Calculated properties

Task: estimate the r2SCAN result for CaTiN2 (calcium titanium nitride) (I-42d).
Answer: cell volume per atom 14.3 Å³ per atom
In the lab, CaTiN2 (Pmmn) shows a volume of 13.41 Å³/atom (293 K, diffraction).

Task: estimate the r2SCAN result for HfS3 (P21/m).
Answer: cell volume per atom 21.2 Å³ per atom

Task: estimate the r2SCAN result for intermetallic Ca2Pt2Be (Immm).
Answer: cell volume per atom 19.5 Å³ per atom

Q: What does r2SCAN give for Ti2ZnC (P63/mmc)?
A: The cell volume per atom is 13.7 Å³ per atom.

Task: estimate the r2SCAN result for NaPdTe (sodium palladium telluride) (F-43m).
Answer: cell volume per atom 22.4 Å³ per atom

Q: What does r2SCAN give for Li2PdPt (R-3m)?
A: The cell volume per atom is 13.6 Å³ per atom.

Q: What does r2SCAN+rVV10 give for Rb2AgBiBr6 (rubidium silver bismuth bromide) (I4/m)?
A: The cell volume per atom is 33.9 Å³ per atom.

Q: What does r2SCAN give for LaIrIn5 (P4/mmm)?
A: The cell volume per atom is 24.2 Å³ per atom.

Q: What does r2SCAN+rVV10 give for cubic TiC?
A: The cell volume per atom is 10.1 Å³ per atom.
Measurements on TiC (Fm-3m) find a volume of 10.13 Å³/atom (diffraction).

Q: What does r2SCAN give for intermetallic Mo2ReTc (P42/mmc)?
A: The cell volume per atom is 15.2 Å³ per atom.

Task: estimate the r2SCAN result for Na4P2O7 (P212121).
Answer: cell volume per atom 12.9 Å³ per atom
Experimentally, it has a volume of 13.09 Å³/atom (diffraction).

Task: estimate the r2SCAN result for CaP2O6 (I41cd) (spin-unpolarized).
Answer: cell volume per atom 14.4 Å³ per atom
In experiments on CaP2O6 (Cc), the volume is 12.78 Å³/atom (273 K, diffraction).

Q: What does r2SCAN+rVV10 give for CuS2 (copper sulfide) (Pnnm)?
A: The cell volume per atom is 16.1 Å³ per atom.
As measured, CuS2 (P21) has a volume of 15.50 Å³/atom (293 K, diffraction).

Task: estimate the r2SCAN+rVV10 result for 1T-Nb2CS2 (P-3m1).
Answer: cell volume per atom 16.1 Å³ per atom
In the lab, Nb2CS2 (P-3m1) shows a volume of 15.82 Å³/atom (diffraction).

Task: estimate the r2SCAN+rVV10 result for CsBaP (cesium barium phosphide) (P4/nmm).
Answer: cell volume per atom 41.7 Å³ per atom

Q: What does r2SCAN give for intermetallic AgAu2 (I4/mmm)?
A: The cell volume per atom is 17.5 Å³ per atom.